* TaNbO₅ (tantalum niobium oxide) [No. 6], external pressure of 1.5 GPa: PBE calculated lowest direct bandgap 2.470 eV
* Cs₅RbBr₆ (cesium rubidium bromide) [No. 10]: HSE06+D3(BJ) calculated lowest direct bandgap 5.395 eV
* Pb2Zn2S3Se [P3m1]: PBE calculated lowest direct bandgap 1.461 eV
* ordered ZnS₀.₅Se₀.₅ [No. 115]: rVV10 calculated lowest direct bandgap 1.192 eV
* ordered In₀.₅Al₀.₅Sb [No. 216]: HSE06@PBE calculated lowest direct bandgap 1.157 eV
* BaCaH4 [Pmn21]: PBEsol calculated lowest direct bandgap 2.876 eV
* 2H-WSSe, under biaxial strain of +2% in the (0001) plane, other dimensions fixed: HSE06@PBE calculated lowest direct bandgap 1.954 eV; vs measured: WSSe (alloy, P63/mmc): optical gap = 1.77 eV (1 layer, micro-photoluminescence peak)
* AlB₃As₄ [No. 215], (001) biaxial strain, ε = -3%: PBEsol calculated lowest direct bandgap 0.538 eV
* ordered Mg₀.₇₅Zn₀.₂₅O [No. 65], +1.5% [100] uniaxial strain, lateral dimensions fixed: PBE calculated lowest direct bandgap 3.072 eV
* InAl4P2As3 [R3m], +2% uniaxial strain along [0001], other dimensions held: PBE+D3(BJ) calculated lowest direct bandgap 0.972 eV
* cubic TiO₂ [No. 225]: r2SCAN+SOC calculated lowest direct bandgap 2.242 eV; vs measured: TiO2 (anatase, I41/amd): smallest direct gap = 3.5 eV
* MgCdZn2S4 [P3m1], -0.5% biaxial strain in the (0001) plane: HSE06@PBE calculated lowest direct bandgap 2.892 eV
* cubic SrHfO3 [Pm-3m]: HSE06@PBE calculated lowest direct bandgap 5.877 eV; vs measured: SrHfO3 (Pnma): band gap = 6.1 eV (film, spectroscopic ellipsometry)
* Rb₂PtCl₄ (rubidium platinum chloride) [No. 123], fixed Cs₂PtCl₄ cell: PBEsol calculated lowest direct bandgap 2.072 eV
* ordered SrZr₀.₅Ti₀.₅O₃ [No. 225], fixed Ba₂ZrTiO₆ cell: GW (G0W0 from PBE) calculated lowest direct bandgap 3.697 eV
* InGa₂N₃ (indium gallium nitride) [No. 186], (0001) biaxial strain, ε = -0.5%: HSE06@PBE calculated lowest direct bandgap 1.493 eV